Simulation summary

Task: estimate the r2SCAN+D3(BJ) result for C12H4I4O2S4 in P-1.
Answer: a 6.902 angstrom, unit-cell parameter b 7.513 angstrom, c-axis lattice parameter 9.765 angstrom, density ρ 3.092 g/cm³, mean nearest-neighbour (NN) spacing 1.426 angstrom and d_min(S–first shell) 1.720 angstrom
In the lab, it shows a = 7.1, b = 7.729, c = 9.751 Å (single crystal, 300 K, synchrotron single-crystal X-ray diffraction, on the paper's own axes).

Q: What does HSE06 give for MgGeZnSe3 in P3m1, no. 156 (pressurized to 1.5 GPa)?
A: The a is 3.857 angstrom, the c-axis lattice parameter is 9.399 angstrom, the density ρ is 5.476 g/cm³, the mean nearest-neighbour (NN) spacing is 2.703 angstrom, the d_min(Mg–first shell) is 2.718 angstrom and the maximum first-shell bond length around magnesium is 2.722 angstrom.

Task: estimate the PBEsol result for Pt3SSe3Te2 in Cm, no. 8.
Answer: a 19.84 angstrom, unit-cell parameter b 3.826 angstrom, c-axis lattice parameter 4.986 angstrom, density ρ 9.734 g/cm³, mean nearest-neighbour (NN) spacing 2.515 angstrom and conventional-cell β 90.68 degrees

Task: estimate the HSE06 result for AgInS2 in R-3m (at 8 GPa).
Answer: a 3.685 angstrom, c-axis lattice parameter 18.72 angstrom, density ρ 6.489 g/cm³, mean nearest-neighbour (NN) spacing 2.612 angstrom, d_min(S–first shell) 2.586 angstrom and maximum first-shell bond length around sulfur 2.693 angstrom
Experimentally, AgInS2 (chalcopyrite, I-42d) at ambient pressure has a density of 5 g/cm³ (X-ray). Experimentally, AgInS2 (R-3m) at ambient pressure has a = 3.772, c = 19.349 Å (293 K, synchrotron powder X-ray diffraction).

Q: What does r2SCAN give for layered perovskite Sr2MoO4?
A: The a is 3.898 angstrom, the c-axis lattice parameter is 12.96 angstrom, the density ρ is 5.652 g/cm³, the mean nearest-neighbour (NN) spacing is 2.135 angstrom, the d_min(O–first shell) is 1.949 angstrom and the maximum first-shell bond length around oxygen is 2.114 angstrom.
Experiment gives Sr2MoO4 (I4/mmm) a = 3.918, c = 12.854 Å (powder X-ray diffraction).

Q: What does PBEsol give for NpNi2Ge2 in I4/mmm, no. 139?
A: The a is 3.973 angstrom, the c-axis lattice parameter is 9.821 angstrom, the density ρ is 10.70 g/cm³ and the mean nearest-neighbour (NN) spacing is 2.478 angstrom.
In experiments on it, c = 9.556 Å (ThCr2Si2 type).

Q: What does HSE06+D3 give for LiYBr4 in P2/m, no. 10 (+2% uniaxial strain parallel to [010])?
A: The a is 6.745 angstrom, the unit-cell parameter b is 4.155 angstrom, the c-axis lattice parameter is 6.875 angstrom, the density ρ is 3.753 g/cm³, the mean nearest-neighbour (NN) spacing is 2.768 angstrom and the d_min(Y–first shell) is 2.735 angstrom.

Task: estimate the PBEsol result for HfCrPt6 in P4/mmm, no. 123.
Answer: a 3.926 angstrom, c-axis lattice parameter 7.852 angstrom, density ρ 19.22 g/cm³ and mean nearest-neighbour (NN) spacing 2.758 angstrom